crystal, symmetry, system, theory, remark, result, measured
MnO2, P4_2nm, -1.5% biaxial strain in the (001) plane, DFT (PBE), -, "largest spin moment on one atom 2.236 μB; energy relative to the unstrained cell 5.081 meV/atom; mean in-plane stress, positive in tension -5.781 GPa", unstrained MnO2 (P42/mnm): ordered moment 2.34 μB (for Mn)
CoZrH3, Cmcm, spins ferromagnetic, DFT-LDA, doubtful, largest spin moment on one atom 0.000 μB, -
Cu4FeAs2O10, P-1, -, PBE+U, -, largest spin moment on one atom 4.230 μB, -
Sr4LaV5O15, C2/m, -, r2SCAN meta-GGA, -, largest spin moment on one atom 1.310 μB, -
spinel ZnCr2S4, -, -, HSE06 hybrid DFT, -, largest spin moment on one atom 3.074 μB, -
ScBi2FeO6, R3, +1.5% biaxial strain in the (0001) plane, HSE06 hybrid DFT, not the ground state, largest spin moment on one atom 3.991 μB, -
Cd3MnSe4, Pmm2, -, HSE06 hybrid DFT, -, largest spin moment on one atom 4.392 μB, -
Li3AgCr2O6, C2/m, -, r2SCAN meta-GGA, -, largest spin moment on one atom 2.200 μB, -
ScBiRu2O6, R3, -, HSE06 hybrid DFT, -, largest spin moment on one atom 0.659 μB, -
Fe2SbTe, P-6m2, +1.6% uniaxial strain along [0001], HSE06 hybrid DFT, -, largest spin moment on one atom 2.528 μB, -
HfNi6Si6, P6/mmm, -, DFT (PBE), -, largest spin moment on one atom 0.000 μB, -
ScCo8Ni3Ga4, R-3m, -, DFT (PBE), -, largest spin moment on one atom 1.180 μB, -
GdYPt2Bi2, R3m, -, HSE06 hybrid DFT, -, largest spin moment on one atom 6.909 μB, -
LiVF4, I4_1/a, spins alternating (001) planes, revPBE, -, largest spin moment on one atom 1.796 μB, -
Ti5FeSn3, P6_3/mcm, -, DFT (PBE), -, largest spin moment on one atom 0.020 μB, -
Ta3FeAl2C, Fd-3m, -, DFT (PBE), -, largest spin moment on one atom 0.000 μB, -